PET-OMat-S (machine-learned potential) run on cubic Ba2CoMoO6 (No. 225) finished: V/N = 13.7 Å³/atom [experimental value: volume 13.22 Å³/atom (diffraction)]
AM05 run on rhombohedral Li2BiNbO6 (No. 148) finished: V/N = 11.3 Å³/atom
CHGNet 0.3.0 (machine-learned potential) run on anti-Ruddlesden-Popper Ca4Sb2O, +0.8% (001) biaxial strain finished: V/N = 25.9 Å³/atom [experimental value: unstrained Ca4Sb2O (I4/mmm): volume 25.53 Å³/atom (diffraction)]
DFT (PBEsol) run on tetragonal HfSn3O8 (No. 111), under 6 GPa pressure finished: V/N = 10.9 Å³/atom
r2SCAN meta-GGA run on cubic LaTiO3 (No. 221) finished: V/N = 12.2 Å³/atom [experimental value: volume 12.05 Å³/atom (diffraction)]
PBE+D3(BJ) run on trigonal WReS2Se2 (No. 156) finished: V/N = 18.3 Å³/atom
DFT (PBEsol) run on zinc-blende HgSe finished: V/N = 29.0 Å³/atom [experimental value: volume 28.15 Å³/atom (diffraction)]
DFT-LDA run on Ag2In2PF (P4mm), at 10 GPa finished: V/N = 16.4 Å³/atom
DFT (PBE) run on cubic Al4AsP3 (No. 215) finished: V/N = 21.6 Å³/atom
GFN1-xTB (tight binding) run on Ga8As7P (P3m1), -0.8% biaxial strain in the (0001) plane finished: V/N = 23.6 Å³/atom
RPBE run on MgZnO2 (P3m1), +2.4% biaxial strain in the (0001) plane finished: V/N = 12.9 Å³/atom
SevenNet-0 (machine-learned potential) run on orthorhombic Ag3PS4 (No. 31) finished: V/N = 22.2 Å³/atom [experimental value: volume 21.32 Å³/atom (diffraction)]
PET-OMAD-S (machine-learned potential) run on tetragonal SiAl2 (No. 139) finished: V/N = 15.3 Å³/atom
DFT (PBE) run on tetragonal VFeNiSi (No. 119) finished: V/N = 11.5 Å³/atom
r2SCAN meta-GGA run on trigonal In2GaAs2Sb (No. 164), -1.6% (0001) biaxial strain finished: V/N = 22.9 Å³/atom
DFT (PBEsol) run on cubic ScAlN2 (No. 227) finished: V/N = 9.7 Å³/atom